Simulation summary

| Crystal | Space group | System | Functional | Remark | Highest-frequency Γ mode without LO–TO splitting [cm⁻¹] | measured |
|---|---|---|---|---|---|---|
| BiTiO<sub>3</sub> | R3m | - | SevenNet-0 (machine-learned potential) | without LO-TO splitting | 483 | - |
| hcp Cu | P6<sub>3</sub>/mmc | under biaxial strain of -1% in the (0001) plane | EAM (force field) | without LO-TO splitting | 262 | - |
| ScRe6Sn6 | P6/mmm | - | SevenNet-0 (machine-learned potential) | without LO-TO splitting | 227 | - |
| R8 Si | - | +1% strain along [0001], no Poisson relaxation | Stillinger-Weber (force field) | without LO-TO splitting | 534 | unstrained Si (diamond cubic, Fd-3m): highest zone-centre phonon = 520 cm⁻¹ (single crystal, micro-Raman) |
| Ta<sub>2</sub>HfC<sub>3</sub> | I4/mmm | - | DFT (PBEsol) | without LO-TO splitting | 655 | - |
| SnZn3Se4 | P4/mmm | - | PET-OMat-S (machine-learned potential) | without LO-TO splitting | 169 | - |
| PdPt<sub>3</sub>S<sub>3</sub>Te | Pm | - | DFT (PBEsol) | without LO-TO splitting | 419 | - |
| YSc<sub>2</sub>GaN<sub>4</sub> | C2/m | - | DFT (PBEsol) | without LO-TO splitting | 628 | - |
| NaCl-type BaTe | - | - | PET-OMat-S (machine-learned potential) | without LO-TO splitting | 87 | - |
| Y<sub>2</sub>InN<sub>3</sub> | P-3m1 | - | PET-MAD-S 1.6 (machine-learned potential) | without LO-TO splitting | 575 | - |
| Cd<sub>2</sub>AsCl | R3m | - | WC | without LO-TO splitting | 211 | - |
| ScTaGa<sub>2</sub> | Pmm2 | - | PET-OMAD-S (machine-learned potential) | without LO-TO splitting | 265 | - |
| NaScZn<sub>4</sub>P<sub>4</sub> | P2/m | - | DFT (PBEsol) | without LO-TO splitting | 337 | - |
| HgZn3S4 | P3m1 | +1.5% biaxial strain in the (0001) plane | DFT (PBE) | without LO-TO splitting | 316 | - |
| δ′-NbN | - | - | PET-MAD-S 1.6 (machine-learned potential) | without LO-TO splitting | 662 | - |
| spinel Ni<sub>3</sub>O<sub>4</sub> | - | under biaxial strain of +3% in the (001) plane | DFT (PBEsol) | without LO-TO splitting | 621 | - |